At the r2SCAN+rVV10 level, Ta3Al2C [P4_132, #213] shows a formation energy of -0.54 eV per atom.

According to HSE06+D3, Se substituting for Br in C2NH8Br [P21/m] (1 in 4) has a cell length a of 4.504 Å, a b of 6.163 Å, a lattice constant c of 8.390 Å, a mean dopant-site bond length (CN = 3) of 2.345 Å and a change in average atomic volume of 1.163 %.

According to vdW-DF-cx, the (100) surface of SrVCoP2 [I-4m2] (7.6 Å film) has a net magnetic moment μ of 0.12 μ_B/atom.

At the MACE-MPA-0 (machine-learned potential) level, Ta6Nb6Pd3Pt [R3, #146] shows a speed of sound (shear waves, polycrystal) of 2.362 km s⁻¹ and a θD from the mean sound velocity of 305.1 K.

At the GGA-PBEsol level, a neutral Ta vacancy in Ti2TaGe2 [P4/mbm] (30-atom cell) shows a density of electronic states g(E) within roughly 0.4 eV on either side of the Fermi level of 0.595 states/eV per atom.

According to DFT-LDA, a sheet of CuAsO2 has an E_vac − E_VBM of 4.79 eV.

According to HSE, Mn substituting for Ti in Ti2Co3Ni [R-3m] (1 in 8) has a degree of spin polarisation around EF of -24.20 %, a net spin magnetic moment per cell of 14.75 Bohr magnetons and a highest spin magnetic moment among all atomic sites of 4.146 Bohr magnetons.

According to rev-vdW-DF2, zinc orthovanadate [Cmce, #64] (remark: doubtful: it includes the strain energy of another functional's geometry) has a formation energy of -2.09 eV per atom.

At the HSE level, Cu5In(10-10) surface [P-62m, #189] (11.9 Å slab) (remark: doubtful) shows an E_vac − EF of 4.33 eV.

At the GGA-PBEsol level, K substituting for Ra in RaSrHfSnO6 [F-43m] (1 in 4) shows a ΔE_sub of 4.01 eV.

According to r²SCAN, Ir2In5(001) surface [C2/c, #15] (11.4 Å slab) has an E_vac − EF of 4.12 eV.

In experiments on NiTiO3 (R-3), the ordered moment is 2.25 μB (powder, for Ni, neutron diffraction). According to HSE, ilmenite NiTiO3 [R-3] (remark: not the ground state) has a calculated largest Eg near the Fermi energy of 4.074 eV, a calculated ε(lowest unoccupied) − ε(highest occupied) of 4.074 eV and a highest spin magnetic moment among all atomic sites of 1.740 Bohr magnetons.